Crystal, Symmetry, System, measured, Theory, Remark, Result
hexagonal La2O3, P-3m1, -, "highest zone-centre phonon = 408 cm⁻¹ (single crystal, Raman spectroscopy)", PET-OMAD-S (machine-learned potential), doubtful: it relaxed to a cell whose proportions differ from the given one's by over 8%; without LO-TO splitting, highest Γ-point phonon frequency 355 cm⁻¹
La1 N1 O2 Zr1, "Pmma, #51", at 10 GPa, La1 N1 O2 Zr1 (Pnma) at ambient pressure: band gap = 2.8 eV, HSE06@PBE, -, calculated electronic band gap 2.56 eV
Hf5 N6 Zr1, "P-6m2, #187", at 16 GPa, -, DFT-LDA, -, density of states within about 0.4 eV of the Fermi energy 0.239 states/eV per atom
zinc germanium nitride, "R3m, #160", -2% uniaxial strain along [0001], -, GGA-PBEsol, -, lowest ω_opt(Γ) (< 0 if imaginary) 119.1 cm⁻¹
Fe2 Ge4 O14 Pd3, "P321, #150", -, -, PBE+U, -, total magnetic moment per atom 0.17 μB per atom
Cd1 Cl1 Hg1 P1, "Pmm2, #25", -2.4% biaxial strain in the (010) plane, -, GGA-PBE, -, distance from mercury to the furthest atom in its first coordination sphere 2.445 Å; strain perpendicular to the (010) plane 0.907 %
ordered Si0.5Ge0.5O2, "Pnc2, #30", -, -, GGA-PBE, -, lowest ω_opt(Γ) (< 0 if imaginary) 225.4 cm⁻¹; ε_∞ (isotropic average) 4.033; orientationally averaged refractive index in the long-wavelength limit 2.008
In2 Lu1 Si1, "P4/mmm, #123", -, -, GGA-PBE, -, V/N 22.0 Å^3/atom
lithium metatitanate, "C2/c, #15", -0.8% biaxial strain in the (001) plane, "unstrained Li2TiO3 (β, C2/c): density = 3.412 g/cm³ (ceramic, biphasic sample, nominal 50 mol% Li2TiO3 in Li4SiO4, XRD Rietveld refinement)", GGA-PBE, -, length of lattice vector a 5.182 Å; cell parameter along the b axis 8.565 Å; cell parameter along the c axis 5.091 Å; theoretical density 3.480 g cm⁻³; ⟨d_NN⟩ 1.995 Å; distance from oxygen to the closest atom in its first coordination shell 1.967 Å
ordered Hf0.5Zr0.5O2, "Pmmn, #59", -, -, r2SCAN+rVV10, -, V/N 11.1 Å^3/atom
ordered InTe0.5Se0.25S0.25, "P3m1, #156", -, -, PBEsol0, -, calculated electronic band gap 1.27 eV
Cu1 Mg1 P1, "Pnma, #62", -, -, r²SCAN, -, V/N 14.6 Å^3/atom
ordered Si0.5Ge0.5, "Imm2, #44", -2% biaxial strain in the (001) plane, -, GFN1-xTB (tight binding), -, strain-induced change in total energy 9.178 meV atom⁻¹; mean in-plane stress (negative in compression) -3.186 GPa
ordered Ge0.2Si0.8C, "Cm, #8", "+3% uniaxial strain along [010], other dimensions held", -, GFN1-xTB (tight binding), -, calculated E_g^dir 2.548 eV
Mn1 O6 Sc3, "Cmc21, #36", -, -, PBE+U, -, largest local magnetic moment (spin contribution) 3.790 μB
rhombohedral antimony, "R-3m, #166", -1% biaxial strain in the (10-10) plane, "unstrained Sb (R-3m): volume = 29.99 Å³/atom (78 K, diffraction)", PET-OMat-S (machine-learned potential), -, V/N 31.7 Å^3/atom